Calculated properties

Q: What does LDA give for barium titanate (No. 38) (uniaxial strain ∥ [001]: -0.75%)?
A: The energy relative to the unstrained cell is 0.465 meV/atom and the uniaxial stress, positive in tension is -1.778 GPa.

Task: estimate the PBE result for PZT 50/50 (No. 25) (remark: doubtful).
Answer: electron effective mass 1.04 m_e

Task: estimate the PBEsol result for cubic strontium fluoride (No. 225) (-0.5% (110) biaxial strain).
Answer: static dielectric constant 7.2
As measured, unstrained SrF2 (Fm-3m) has a static permittivity of 6.5 (300 K, 500 Hz to 100 GHz).

Task: estimate the r2SCAN+SOC result for ThSbS (No. 129).
Answer: formation energy -1.54 eV/atom

Q: What does optB88-vdW give for B2NP (P-6m2)?
A: The lowest optical phonon at the zone centre (negative if imaginary) is -225.2 cm⁻¹.

Q: What does MACE-MPA-0 (machine-learned potential) give for Au2BaSnO4 (No. 164)?
A: The lowest optical phonon at the zone centre (negative if imaginary) is 29.78 cm⁻¹.

Q: What does PBEsol give for Ba2SrTi3O9 (No. 38) (-1.5% (001) biaxial strain)?
A: The lattice constant a is 3.876 Å, the lattice constant b is 5.523 Å, the lattice constant c is 17.00 Å, the density is 5.930 g/cm³, the mean distance to the nearest neighbour is 2.063 Å and the shortest distance from O to its first shell of neighbours is 1.872 Å.

Q: What does Tersoff (force field) give for hexagonal-diamond Ge (P63/mmc) (started as lonsdaleite)?
A: The bulk modulus is 76 GPa.
In the lab, Ge (diamond, Fd-3m) shows a bulk modulus of 75 GPa (single crystal, adiabatic).

Task: estimate the PBE result for LiMg2Sn (Cm) (+4.5% shear strain between [100] and [010]).
Answer: density of states within about 0.2 eV of the Fermi level 0.332 states/eV per atom and mean Fermi velocity 8.927 10⁵ m/s

Task: estimate the PBEsol result for Mo5Cr2 (No. 69) (-1% (001) biaxial strain).
Answer: lattice constant a 3.042 Å, lattice constant b 4.307 Å, lattice constant c 30.17 Å, density 9.810 g/cm³, mean distance to the nearest neighbour 2.582 Å and shortest distance from Cr to its first shell of neighbours 2.558 Å

Task: estimate the PBEsol result for Ga3PAsSb (Imm2) (-0.5% biaxial strain in the (001) plane).
Answer: volume 23.5 Å³/atom

Task: estimate the rev-vdW-DF2 result for ordered Sn0.4Si0.1Ge0.5 (No. 44) (uniaxial strain ∥ [010]: +3%).
Answer: volume 28.5 Å³/atom

Q: What does GW (G0W0 from LDA) give for zinc-blende scandium nitride?
A: The calculated band gap is 3.56 eV.
In experiments on ScN (Fm-3m), the band gap is 0.9 eV.

Task: estimate the PET-OMat-S (machine-learned potential) result for yttrium oxytelluride (No. 139).
Answer: volume 19.4 Å³/atom

Q: What does PBEsol give for silicon carbide (No. 6)?
A: The mean distance from the C site to its 4 nearest neighbours is 1.790 Å.

Task: estimate the PBEsol result for LiNbO3-type magnesium metastannate.
Answer: volume 11.2 Å³/atom

Q: What does PET-OMat-S (machine-learned potential) give for Ce2Ru3Pt3B4 (No. 191)?
A: The shear modulus (Hill average) is 83.66 GPa, the Young's modulus (Hill average) is 221.0 GPa, the elastic constant C11 is 295.6 GPa, the elastic constant C12 is 145.8 GPa, the elastic constant C13 is 167.3 GPa and the elastic constant C33 is 302.5 GPa.

Q: What does PET-OMAD-S (machine-learned potential) give for SrMg2 (No. 227)?
A: The energy relative to the P63/mmc structure is 4.71 meV/atom.

Q: What does PBEsol give for TiVSi4 (Amm2) (+2.4% biaxial strain in the (010) plane, other dimensions held)?
A: The density of states within about 0.2 eV of the Fermi level is 0.534 states/eV per atom, the energy relative to the unstrained cell is 15.49 meV/atom and the mean in-plane stress, positive in tension is 7.468 GPa.

Q: What does HSE06 give for zirconium nitride chloride (No. 166)?
A: The calculated band gap is 2.75 eV.
Measurements on it find a band gap of 3.0 eV.

Q: What does PBE give for TaAl12 (Im-3)?
A: The volume is 17.3 Å³/atom.

Q: What does optB88-vdW give for BaTaO3 (Pm-3m)?
A: The Poisson's ratio (Hill average) is 0.267, the longitudinal speed of sound in a polycrystal is 6.041 km/s, the transverse speed of sound in a polycrystal is 3.407 km/s and the elastic Debye temperature is 468.8 K.

Task: estimate the PET-MAD-S 1.6 (machine-learned potential) result for TaSiC2 (No. 186) (remark: without LO-TO splitting).
Answer: highest zone-center phonon 776 cm-1

Task: estimate the r2SCAN+D3(BJ)-ATM result for ordered Hf0.5Ti0.5O2 (No. 123).
Answer: formation energy -3.38 eV/atom
Experimentally, HfTiO4 (orthorhombic alpha-PbO2 type, disordered, Pbcn) has a formation enthalpy of -2034 kJ/mol (powder, 298 K, oxide-melt solution calorimetry with tabulated oxide enthalpies).